According to WC, orthorhombic ordered Sc0.25Ga0.5Al0.25N [Cmmm, #65] ((010) biaxial strain, ε = +3%) has a theoretical band gap of 0.28 eV. At the HISS level, tetragonal Nb-Co-Ga compound NbCoGa2 [P4/mmm, #123] (using the VCoGa2 cell parameters) shows a theoretical band gap of 0.00 eV. According to r2SCAN+rVV10+SOC, tetragonal Ta-Tl compound Ta3Tl [P4/mmm, #123] (under 4.5 GPa pressure) has a theoretical band gap of 0.00 eV. At the rVV10 level, monoclinic AgBrCl [P2_1/m, #11] (+2% [010] uniaxial strain) shows a theoretical band gap of 0.00 eV. According to SCAN+rVV10, hexagonal Au-Pd compound AuPd [P-6m2, #187] (using the PtPd cell parameters) has a theoretical band gap of 0.00 eV. At the HSE06 level, MoPt2-type VPt2 [Immm] (-2.25% biaxial strain in the (010) plane, other dimensions held) shows a theoretical band gap of 0.00 eV. According to EV93, B3 BeS ((110) biaxial strain, ε = -1.5%) has a theoretical band gap of 3.54 eV. As measured, unstrained BeS (F-43m) has a band gap of 5.5 eV. According to HSE06, ScTi2B4 [Immm] has a theoretical band gap of 0.00 eV. At the HSE03 level, trigonal indium antimonide (In3Sb2) [P-3m1, #164] shows a theoretical band gap of 0.00 eV. At the BLYP level, cubic cesium silver bismuth bromide (Cs2AgBiBr6) [Fm-3m, #225] (under 2 GPa pressure) shows a theoretical band gap of 1.32 eV. In experiments on Cs2AgBiBr6 (Fm-3m) at ambient pressure, the band gap is 1.96 eV (indirect). At the HISS+SOC level, MgSnBr6 [R-3] (+3% biaxial strain in the (0001) plane, other dimensions held) shows a theoretical band gap of 2.65 eV. At the PBEsol+DMFT level, trigonal MoHf2SiC4 [P3m1, #156] shows a theoretical band gap of 0.00 eV. At the GW (G0W0@r2SCAN) level, tetragonal CuCs4KO2Se [P4/mmm, #123] shows a theoretical band gap of 1.90 eV. At the HSE03 level, tetragonal strontium magnesium phosphide (SrMg2P2) [I4/mmm, #139] shows a theoretical band gap of 1.07 eV. At the vdW-DF2 level, orthorhombic cesium copper bromide (Cs4CuBr3) [Cmmm, #65] shows a theoretical band gap of 2.28 eV. According to DD-r2SCANH+SOC, hexagonal barium tin oxide (BaSn3O4) [P-62c, #190] has a theoretical band gap of 3.16 eV. At the HSE06 level, PtAu5 [C2/m] (at 8 GPa) shows a theoretical band gap of 0.00 eV. At the r2SCAN-L level, Rb2TeO3 [P321] (+0.75% biaxial strain in the (0001) plane) shows a theoretical band gap of 3.55 eV. At the TPSS level, AgMnO2 [C2/m] (remark: not the ground state) shows a theoretical band gap of 0.00 eV. In experiments on it, the band gap is 1.43 eV (powder, indirect optical transition). At the HSEsol level, cubic In2Ti6ON [Fm-3m, #225] shows a theoretical band gap of 0.00 eV. According to DSH, cubic barium lutetium vanadium oxide (Ba2LuVO6) [Fm-3m, #225] (using the Ba2ScVO6 cell parameters) has a theoretical band gap of 3.76 eV. At the r2SCAN+SOC level, CrB-type YGe [Cmcm] (-3.6% uniaxial strain along [100], other dimensions held) shows a theoretical band gap of 0.00 eV. In experiments on unstrained YGe (Cmcm), the band gap is 0 eV (metallic, no gap). According to r2SCAN+D3(BJ)-ATM, MgZnHgO3 [P2/m] has a theoretical band gap of 1.25 eV. According to PBEsol+D3(BJ), monoclinic SnCdCu2SeSTe2 [Cm, #8] has a theoretical band gap of 0.00 eV. According to r2SCAN, monoclinic Co-Mo compound CoMo3 [C2/m, #12] has a theoretical band gap of 0.00 eV. At the HSE06 level, tetragonal Nb-In compound Nb5In [P4/mmm, #123] ((001) biaxial strain, ε = +1.2%) shows a theoretical band gap of 0.00 eV. According to PBEsol, monoclinic ScB3N4 [Pm, #6] has a theoretical band gap of 0.67 eV. At the MS0 level, monoclinic Ti-Mo-Al compound Ti2MoAl2 [C2/m, #12] shows a theoretical band gap of 0.00 eV. At the PBE0 level, triclinic AlGaHgS3Se [P1, #1] shows a theoretical band gap of 3.25 eV. At the RS-DDH level, tetragonal Al2GaAs2Sb [I-4m2, #119] (under 6 GPa pressure) shows a theoretical band gap of 1.55 eV. At the HSE06 level, hexagonal CdSrOTe [P6_3mc, #186] (using the SrZnOTe cell parameters) shows a theoretical band gap of 2.30 eV. At the HISS level, ZnHg3Te4 [Amm2] shows a theoretical band gap of 0.82 eV.